First-principles data

When LiGaMn2O6 (R3) (spins alternating (0001) planes) is calculated with HSE06, the magnetic moment per atom is 0.00 μB/atom. We ran PBEsol on As1 In3 Te4 Zn1 (P1) and found that its hole effective mass mh* harmonically averaged over directions is 0.135 m_0. When C6H6N4O2 (P-1) (at 2 GPa) is calculated with LDA (remark: doubtful), the hole effective mass mh* harmonically averaged over directions is 4.654 m_0. When Nb3 Pt1 S8 (P-3m1) is calculated with vdW-DF2, the volume is 21.8 Å3/atom. We ran PBEsol on Au2 F6 Mn1 (C2/m) and found that its crystallographic density Dx is 6.719 g/cm³, its mean nearest-neighbour distance is 1.887 angstrom, its a is 6.143 angstrom, its lattice parameter b is 9.870 angstrom, its lattice parameter c is 4.858 angstrom and its angle between the a and c axes of the conventional cell is 109.2 deg. We ran r2SCAN on Fe1 H1 O1 Se1 (Pm) (-2% biaxial strain in the (010) plane) and found that its a is 5.794 angstrom, its lattice parameter b is 3.148 angstrom, its lattice parameter c is 5.948 angstrom, its crystallographic density Dx is 4.675 g/cm³, its mean nearest-neighbour distance is 1.618 angstrom and its shortest Fe–neighbor distance in the first coordination shell is 1.809 angstrom. Experimentally, In1 Pd1 (Pm-3m) has a = 3.249 Å (B2). When In1 Pd1 (Pm-3m) is calculated with r2SCAN, the a is 3.267 angstrom, the crystallographic density Dx is 10.54 g/cm³ and the mean nearest-neighbour distance is 2.829 angstrom. When C7H9NO6S (P-1) (at 1.5 GPa) is calculated with r²SCAN+D3(BJ) (remark: without LO-TO splitting), the maximum zone-center phonon frequency (no LO-TO splitting) is 3245 1/cm. We ran r2SCAN on Cd1 Pb3 S1 Se3 (Immm) (Imm2 order with 42% unlike pairs) and found that its E_form is -0.65 eV atom⁻¹. When Ti2NbSb (Ama2) (-0.75% biaxial strain in the (001) plane) is calculated with r2SCAN, the longest Ti–neighbour distance in the first coordination sphere is 3.361 angstrom and the relative change in the (001) interplanar spacing is 0.973 %. We ran r2SCAN on C3 Cu2 S3 (P-1) and found that its density of states within about 0.4 eV of the Fermi energy is 0.208 states/eV per atom. We ran r2SCAN on Cd1 Pb1 Se2 (P3m1) and found that its electron effective mass m* is 0.37 m_0. We ran HSE06 on orthorhombic TiPd martensite and found that its computed band gap Eg is 0.00 eV. When Nb1 Sb2 Si2 Zr1 (P4mm) is calculated with MS-PBEl, the density of states within about 0.2 eV of the Fermi energy is 0.266 states/eV per atom. We ran HSE06+BSE on B1 Li1 Se2 (I-42d) and found that its reflectance (589 nm) is 20.36 % and its index of refraction n for 589 nm light is 2.644. Experiment gives unstrained Bi2 O2 Se1 (I4/mmm) a hole mass of 2.41 m_e (single crystal, longitudinal, ARPES). When Bi2 O2 Se1 (I4/mmm) (+1.5% uniaxial strain along [100]) is calculated with HSE06, the computed direct band gap is 1.986 eV, the hole effective mass mh* harmonically averaged over directions is 0.455 m_0, the energy relative to the unstrained structure is 1.671 meV/atom and the axial stress under uniaxial loading (tensile positive) is 1.956 GPa. When Lu2 O7 Pt2 (Fd-3m) (-3.6% biaxial strain in the (111) plane) is calculated with mBJ, the hole effective mass mh* harmonically averaged over directions is 1.828 m_0. When O2 Si1 (I4_1/amd) (started as anatase) is calculated with MACE-MPA-0+D3(BJ) (machine-learned potential), the energy per atom referenced to the I41/amd structure is 125.1 meV/atom. We ran GLLB-SC on O8 Pb3 Sb2 (C2/m) and found that its computed direct band gap is 3.730 eV. When Bi2 Ge2 O7 (C2/m) is calculated with LDA, the computed band gap Eg is 1.81 eV. We ran PBEsol on As4 B1 In4 P1 (Imm2) (remark: doubtful: two programs disagree under PBEsol) and found that its lowest zone-center optical phonon frequency (negative if imaginary) is -150.5 1/cm. When N1 Nb2 (I4_1/amd) is calculated with r2SCAN, the density of states within about 0.2 eV of the Fermi energy is 0.450 states/eV per atom. When ordered PbZnS0.5Se1.5 (R3m) is calculated with PET-OMAD-S (machine-learned potential), the E_form is -0.46 eV atom⁻¹. When Ag1 Au1 Co6 In4 (P3m1) is calculated with PBEsol, the density of states within about 0.4 eV of the Fermi energy is 1.179 states/eV per atom, the spin polarisation of the electronic states near the Fermi level is -62.52 % and the largest local spin magnetic moment μ_spin is 1.804 Bohr magnetons. We ran HSE06 on ordered FeTe0.5Se0.5S (Pm) (at 12 GPa) (remark: doubtful) and found that its computed band gap Eg is 0.46 eV. We ran SevenNet-l3i5 (machine-learned potential) on tetragonal LaVO4 (I41/amd) (+1% uniaxial strain along [100]) and found that its energy relative to the unstrained structure is 0.661 meV/atom and its axial stress under uniaxial loading (tensile positive) is 1.332 GPa. We ran LAK on ordered ZrS1.5Se0.25Te0.25 (P3m1) (on the lattice of Pt4S6SeTe) and found that its density of states within about 0.4 eV of the Fermi energy is 0.199 states/eV per atom. We ran PBEsol on Co1 Fe1 Ta1 Ti1 (F-43m) and found that its a is 5.967 angstrom, its crystallographic density Dx is 10.74 g/cm³, its mean nearest-neighbour distance is 2.584 angstrom, its shortest Ti–neighbor distance in the first coordination shell is 2.584 angstrom and its longest Ti–neighbour distance in the first coordination sphere is 2.584 angstrom. We ran PBEsol on Cl6 Cs1 In1 V1 (P312) (spins parallel) and found that its volume is 31.2 Å3/atom. When Ag1 Lu1 S2 (I4_1md) (at 3 GPa) is calculated with HSE06, the electron effective mass m* is 0.27 m_0. When Sr2AgHgBi2 (P3m1) (+1.5% biaxial strain in the (0001) plane) is calculated with LDA, the density of states within about 0.4 eV of the Fermi energy is 0.286 states/eV per atom. We ran Stillinger-Weber (force field) on ordered Hg0.75Zn0.25S0.5Te0.5 (P3m1) and found that its volume is 27.8 Å3/atom.